Computed values

With PET-OMat-S (machine-learned potential), we obtain for Ga3N2P (space group R3) a mean atomic volume of 14.5 Å³ per atom.
Calculations on Au (space group Fm-3m) (-2.4% uniaxial strain along [110]) with r²SCAN yield a mean atomic volume of 17.5 Å³ per atom. Experimentally, unstrained Au (Fm-3m) has a volume of 16.88 Å³/atom (293 K, diffraction).